First-principles data

| Formula | Space group | System | Theory | Volume [Å³ per atom] | lab value |
|---|---|---|---|---|---|
| RuNiSi₄ | P4/mmm, #123 | - | DFT (PBE) | 14.3 | - |
| GeBiInTe4 | P2 | - | PET-OMAD-S (machine-learned potential) | 31.4 | - |
| SbFeNi₂O₆ | R3, #146 | under biaxial strain of -2% in the (0001) plane | DFT (PBE) | 10.2 | - |
| CoPtGeSi | Pm | +0.75% biaxial strain in the (001) plane | DFT (PBE) | 14.5 | - |
| CuScO₂ | P4/mmm, #123 | - | PBE+D3(BJ) | 10.4 | CuScO2 (P63/mmc): volume = 12.78 Å³/atom (200 K, diffraction) |
| LaCu₂ | P6/mmm, #191 | - | DFT (PBE) | 21.3 | volume = 20.81 Å³/atom (diffraction) |
| hcp Ni | - | - | DFT (PBE) | 10.9 | Ni (Fm-3m): volume = 10.94 Å³/atom (293 K, diffraction) |
| CaHfO₂ | R3m, #160 | - | DFT (PBEsol) | 17.0 | - |
| AuLi₅Cl₆ | R3, #146 | - | DFT (PBE) | 21.9 | - |
| cristobalite-type BPO4 | I-4 | -0.5% uniaxial strain along [110] | MACE-MPA-0 (machine-learned potential) | 11.0 | unstrained BPO4 (I-4): volume = 10.38 Å³/atom (diffraction) |
| Sn₂CSi | P3m1, #156 | uniaxially strained by -1.2% along [0001] | PET-OMat-S (machine-learned potential) | 21.9 | - |
| Sc2GaAlN4 | Imm2 | +1.5% uniaxial strain along [010] | MACE-MPA-0+D3(BJ) (machine-learned potential) | 10.3 | - |
| TiWCP | R3m, #160 | under biaxial strain of +2.4% in the (10-10) plane | PET-MAD-S 1.6 (machine-learned potential) | 13.1 | - |
| Sb2Ga3P5 | I-4m2 | - | DFT (PBE) | 23.9 | - |
| SiO₂ | Ima2, #46 | - | DFT (PBEsol) | 18.2 | SiO2 (P3121): volume = 12.62 Å³/atom (diffraction) |
| TmLa | P-6m2 | - | DFT (PBE) | 36.0 | - |